Computed values

Within PBEsol, CaAuGa (Pnma) is found to have a volume of 21 A^3/atom. Measurements on it find a volume of 21.31 Å³/atom (diffraction).
Ca2Zr3O8 (C2/m, #12) was studied in r2SCAN (remark: the crystal is unstable), where its energy liberated by reaction with solid H2O equals 0.89 eV per molecule.
Within Boltzmann equation in r2SCAN, Ag2HgGeTe2S2 (C2, #5) is found to have an average frequency-normalised phonon linewidth at 300 K (Boltzmann transport, r2SCAN) of 10.40 %.
Within PBEsol, for the best-conducting or the mean polarisation, La3SiN (Pnma) (wavelength: 1550, thickness: 10) (remark: above a zero of ε1 at 1.18 eV that is too damped to count) is found to have a lowest plasmon energy ħω_p (highest-conductivity or averaged polarization) of 11.53 eV.
Within PBEsol, a Heusler Au2HfIn(331) slab (remark: perhaps lowered by a distortion) is found to have a surface energy of 1.2 J/m2.
CuMnVO4 (Cmcm, #63) was studied in r2SCAN+U (remark: with a line 93% as strong at 697 cm⁻¹), where its phonon frequency with the largest IR intensity equals 799 cm^-1.
Sr4CaO5 (R-3m) was studied in HSE06, where its calculated Eg (direct) equals 4.98 eV.
Within HSE06, NaBiO2 (C2/c, #15) is found to have a HSE06 minimum same-k energy spacing from the lowest conduction band to the next near the conduction band minimum (up to 5 eV) of 1.40 eV.
Within r2SCAN, the (11-1) surface of ZrSnO4 (P2/c) is found to have a surface energy of 1.4 J/m2.
Within r2SCAN, SrGaH5 (Pnma) is found to have an a-axis lattice thermal conductivity at 300 K (r2SCAN, phonon BTE) of 1.51 W/m-K, a b-axis κl at T = 300 K obtained by solving the BTE with the r²SCAN functional of 2.58 W/m-K, a c-axis phonon thermal conductivity κph at T = 300 K (Boltzmann transport equation, r²SCAN meta-GGA) of 1.44 W/m-K, a phonon mean free path at 50% cumulative lattice thermal conductivity at 300 K (BTE, r2SCAN) of 8.2 nm, an isotopically pure average lattice thermal conductivity at 300 K (r2SCAN, BTE) of 1.86 W/m-K and a four-phonon scattering rate of heat-carrying phonons normalized to their total rate at 300 K (Boltzmann equation, r2SCAN functional) of 25.0 %.
CdZn3S4 (P-43m) was studied in r2SCAN+rVV10, where its modulus of elasticity in shear equals 28 GPa and its E-modulus equals 75 GPa.
Within r2SCAN, Pr3Mo2N6 (I4/mmm, #139) is found to have a ρ of 7.40 g/cm^3, a ΔE vs. competing phases of 26 meV atom⁻¹ and a DOS at the Fermi level of 0.35 per eV per atom.
Within r2SCAN+rVV10, iron diboride (Pnma, #62) is found to have an E_form of -0.2 eV atom⁻¹.
Within HSE06, Mg2GaCr3S8 (R-3m, #166) is found to have a calculated energy band gap of 2.4 eV.
a chalcopyrite cadmium tin diarsenide(100) slab was studied in r2SCAN+rVV10, where its surface energy equals 0.7 J/m2.
IrAl3 (P6_3/mmc, #194) (gap: HSE06) was studied in PBEsol, with independent particles, where its absorber thickness for OD = 3 at λ = 193 nm equals 35 nm, its film refractive index at 193 nm equals 1.84 and its film extinction coefficient at 193 nm equals 3.01.